How well do first-principles methods describe C2H3Cl3 (Pnma)?

Volume
- calculated, r²SCAN+rVV10: 15.46 Å³/atom
- measured: 16.98 Å³/atom (220 K, diffraction)